When rhombohedral ZnGeN$_{2}$ (R$\bar{3}$m) is calculated with PBEsol (remark: doubtful: two programs disagree under PBEsol), the real part of the complex refractive index at 589 nm is 3.110 and the optical constant k at λ = 193 nm is 1.492. In experiments on ZnGeN2 (alloy, P63mc), the refractive index is 2.35 (film, at 632.8 nm, rutile prism coupling).
When Cd2Sn2STe3 (P4mm) is calculated with PBEsol (remark: doubtful: two programs disagree under PBEsol), the real part of the complex refractive index at 589 nm is 4.353.
We ran TASK on orthorhombic Pt$_{2}$Se$_{3}$ (Cmcm) (remark: doubtful) and found that its real part of the complex refractive index at 589 nm is 3.043.
When CuAu-type NbIr (+2% [001] uniaxial strain, lateral dimensions fixed) is calculated with PBEsol (remark: doubtful: two programs disagree under PBEsol), the real part of the complex refractive index at 589 nm is 4.107.
We ran MS0 on tetragonal Sr$_{2}$InAg$_{4}$Ga$_{3}$ (P$\bar{4}$m2) and found that its real part of the complex refractive index at 589 nm is 1.304, its real part of the complex refractive index at 193 nm is 0.995 and its optical constant k at λ = 193 nm is 1.607.
When cubic Ga$_{4}$SbBi$_{3}$ (P$\bar{4}$3m) is calculated with PBEsol (remark: doubtful), the real part of the complex refractive index at 589 nm is 3.535.
When tetragonal GeMg$_{4}$O$_{5}$ (I4/mmm) is calculated with r2SCAN, the real part of the complex refractive index at 589 nm is 2.205, the real part of the complex refractive index at 193 nm is 2.243 and the optical constant k at λ = 193 nm is 0.668.
When tetragonal Nb$_{5}$Mn$_{3}$ (P4/mmm) is calculated with PBEsol (remark: doubtful), the real part of the complex refractive index at 589 nm is 4.338 and the optical constant k at λ = 589 nm is 5.041.
When tetragonal Rb$_{2}$In$_{2}$PbSn (P4mm) is calculated with r2SCAN+D3(BJ), the real part of the complex refractive index at 589 nm is 3.149, the real part of the complex refractive index at 193 nm is 0.419 and the optical constant k at λ = 193 nm is 1.445.
When tetragonal Nb$_{4}$W$_{5}$Mo (P4/mmm) is calculated with r2SCAN (remark: doubtful: two programs disagree under PBEsol), the real part of the complex refractive index at 589 nm is 3.181 and the optical constant k at λ = 589 nm is 3.433.
When rhombohedral Ca$_{2}$PbBiO$_{6}$ (R3) is calculated with PBEsol (remark: doubtful: two programs disagree under PBEsol), the real part of the complex refractive index at 589 nm is 2.500 and the optical constant k at λ = 589 nm is 0.755.
When tetragonal Ti$_{2}$NbMn$_{3}$ (P4/mmm) is calculated with PBEsol (remark: doubtful: two programs disagree under PBEsol), the real part of the complex refractive index at 589 nm is 4.739 and the optical constant k at λ = 589 nm is 4.158.
We ran PBEsol on tetragonal InMn$_{2}$Rh$_{3}$ (P4/mmm) (remark: doubtful) and found that its real part of the complex refractive index at 589 nm is 3.189.
We ran PBEsol on anti-CdI2-type Ta$_{2}$C (applied [1$\bar{1}$00]–[0001] shear of +3.38%) and found that its real part of the complex refractive index at 589 nm is 3.381 and its real part of the complex refractive index at 193 nm is 2.133.
We ran PBEsol on monoclinic CuPdCo$_{2}$O$_{4}$ (P2/m) (remark: doubtful) and found that its real part of the complex refractive index at 589 nm is 3.202.
When tetragonal V$_{3}$B$_{2}$ (P4/mbm) (ε$_{biax}$ = -0.8% in the (001) plane) is calculated with PBEsol, the real part of the complex refractive index at 589 nm is 3.549 and the real part of the complex refractive index at 193 nm is 1.574.
When Ta2TiWCo8 (P-4m2) (at 8 GPa) is calculated with r2SCAN, the real part of the complex refractive index at 589 nm is 3.240 and the real part of the complex refractive index at 193 nm is 1.325.
We ran PBEsol on Pb3HgTe4 (P4/mmm) (at 2 GPa) (remark: doubtful) and found that its real part of the complex refractive index at 589 nm is 4.279 and its optical constant k at λ = 589 nm is 4.857.
When tetragonal WMn$_{2}$Ge (P4/mmm) is calculated with PBEsol (remark: doubtful: two programs disagree under PBEsol), the real part of the complex refractive index at 589 nm is 4.104 and the optical constant k at λ = 589 nm is 4.284.
When Hf2CN (C2/m) is calculated with r2SCAN, the real part of the complex refractive index at 589 nm is 0.962 and the real part of the complex refractive index at 193 nm is 2.488.
When tetragonal Ir$_{2}$HgGa (P4/mmm) is calculated with PBEsol (remark: doubtful: two programs disagree under PBEsol), the real part of the complex refractive index at 589 nm is 2.695 and the optical constant k at λ = 193 nm is 2.040.
When hexagonal Hf$_{4}$Si$_{2}$AsS (P$\bar{6}$m2) is calculated with PBEsol (remark: doubtful), the real part of the complex refractive index at 589 nm is 2.890 and the optical constant k at λ = 589 nm is 2.558.
We ran PBEsol on Nb5Mn4Ru (P4/mmm) (remark: doubtful: two programs disagree under PBEsol) and found that its real part of the complex refractive index at 589 nm is 4.849 and its optical constant k at λ = 589 nm is 4.989.
When cubic PdPt$_{3}$Al$_{8}$ (Pm$\bar{3}$m) is calculated with r2SCAN (remark: doubtful), the real part of the complex refractive index at 589 nm is 0.460 and the real part of the complex refractive index at 193 nm is 1.006.